DFT results

antifluorite Li2Te by MS2 => V/N 22 Å³ per atom; vs expt.: volume 22.93 Å³/atom (diffraction)
BSb [F-43m] by HSE => formation energy per atom 0.3 eV per atom
Cs3Sb2Br9 [P-3m1, #164] by optB88-vdW => V/N 37 Å³ per atom; vs expt.: volume 37.80 Å³/atom (diffraction)
Sr2SnS3F2 [Pnma, #62] by r2SCAN+rVV10 => formation energy per atom -2.5 eV per atom